DFT results

ordered AgIn₀.₅Ga₀.₅Se₂ (space group I-4), (110) in-plane biaxial strain of +1.2% by PBEsol (remark: doubtful: the gap is so narrow that the bands may be crossed or inverted) -> computed lowest direct band-gap energy E_dir 0.076 eV; vs lab value: unstrained AgIn0.5Ga0.5Se2 (alloy, I-42d): band gap 1.4 eV (optical transmission edge)
Fe1 O3 Sb1 (space group R3c) by HSE06 -> computed lowest direct band-gap energy E_dir 3.114 eV, largest local spin magnetic moment μ_spin 4.117 μ_B
delafossite CuInO₂ by revPBE -> computed lowest direct band-gap energy E_dir 0.585 eV
tungsten selenide (WSe₃) (space group P4/ncc) by PBE0@PBE -> computed lowest direct band-gap energy E_dir 1.534 eV
hafnium platinum silicide (HfPtSi) (space group F-43m) by GW (G₀W₀@PBE) -> computed lowest direct band-gap energy E_dir 2.673 eV
ordered In₀.₇₅Ga₀.₂₅Se₀.₆₂₅S₀.₃₇₅ (space group Pm), (001) in-plane biaxial strain of -2.4% by HSE06@PBE -> computed lowest direct band-gap energy E_dir 1.729 eV
C2 N2 S2 Sr1 (space group C2/c), uniaxially strained by -2.4% along [010] by PBE -> computed lowest direct band-gap energy E_dir 3.724 eV
CuSbOS (space group R3m) by PBEsol+D3 -> computed lowest direct band-gap energy E_dir 1.306 eV